Computed values

CuNi2Fe (R3m) by PBEsol => density 9.132 g/cm^3, avg. NN distance rNN 2.458 Å, cell parameter a 2.467 Å, unit-cell parameter c 24.50 Å, mean bond length between the Fe site and its 12 nearest neighbours 2.483 Å
CdPbTe2 (P3m1) by vdW-DF-cx => computed Eg 0.69 eV
Cu8GdP4 (I4/m) by PBE+U => magnetization M 0.54 μB per atom
SnAuZnLi (F-43m) by PBEsol => E_f -0.27 eV atom⁻¹
Sn2Cu2AuAg3 (Amm2), under 15 GPa by LAK => DOS within ~0.2 eV of EF 0.245 states/eV per atom
Nb2ZrHfO8 (P-4m2) by PBE (remark: doubtful) => DOS within ~0.4 eV of EF 0.515 states/eV per atom
alpha-Ga4GeO8, (010) in-plane biaxial strain of +2%, no out-of-plane cell relaxation by PBEsol => electron band mass 0.24 m0
VTaS5 (Pmm2), +2.25% shear deformation between [100] and [010] by optB88-vdW => DOS within ~0.2 eV of EF 0.283 states/eV per atom, E_strain 0.836 meV/atom, stress in shear 0.484 GPa
TiSiO4 (C2) by LAK => hole eff. mass (directional harmonic avg.) 1.605 m0
TiZrPb2O6 (P4/mmm) by r2SCAN+rVV10 (remark: doubtful: it includes the strain energy of another functional's geometry) => E_f -2.69 eV atom⁻¹
Co5Ru3 (Pmm2), (010) in-plane biaxial strain of -3% by LDA => DOS within ~0.2 eV of EF 1.432 states/eV per atom, E_strain 45.31 meV/atom, half-trace of the in-plane stress tensor (compression negative) -22.64 GPa
Ga2Zr3 (P4/mbm), (001) in-plane biaxial strain of +1.5% by PET-OMAD-S (machine-learned potential) => E_strain 4.136 meV/atom, half-trace of the in-plane stress tensor (compression negative) 1.946 GPa
orthorhombic-I HfO2 by PBE => computed lowest direct bandgap 4.063 eV; vs experimental value: HfO2 (monoclinic, P21/c): smallest direct gap = 5.61 eV (powder, 300 K, diffuse reflectance)
B2 CoAl by PBE => K0 180 GPa; vs experimental value: bulk modulus = 162 GPa
Ga2Mo2HfSc (Amm2), uniaxial strain ε = +1.5% along [010] by PET-OMAD-S (machine-learned potential) => E_strain 1.879 meV/atom, uniaxial stress (tension positive) 2.354 GPa
MoW3O12 (P4mm), (001) in-plane biaxial strain of +2% by PET-OMat-S (machine-learned potential) => volume 14.7 Å³/atom